Q: What does r2SCAN meta-GGA give for TbMoFe11 (Imm2) (remark: 4f moments left out)?
A: The largest atomic moment is 2.95 μB, the magnetisation is 1.74 T, the size of the spin polarisation at Fermi level is 4 % and the lead of parallel spins over the best other order is 63 meV per magnetic atom.

In the lab, As2NiO6 (P-31m) shows an ordered moment of 2.11 μB (for Ni, neutron powder diffraction).
Task: estimate the r2SCAN+U result for As2NiO6 (#162).
Answer: largest atomic moment 1.75 μB, magnetisation 0.00 T and lead of parallel spins over the best other order -6 meV per magnetic atom

Q: What does r2SCAN meta-GGA give for Ti3Pd4Zn4 (C2/m)?
A: The largest atomic moment is 0.57 μB, the magnetisation is 0.00 T, the size of the spin polarisation at Fermi level is 0.00 % and the lead of parallel spins over the best other order is -5 meV per magnetic atom.

Q: What does r2SCAN meta-GGA give for MgScZr (#139)?
A: The largest atomic moment is 0.36 μB, the magnetisation is 0.00 T, the size of the spin polarisation at Fermi level is 0.00 % and the lead of parallel spins over the best other order is -14 meV per magnetic atom.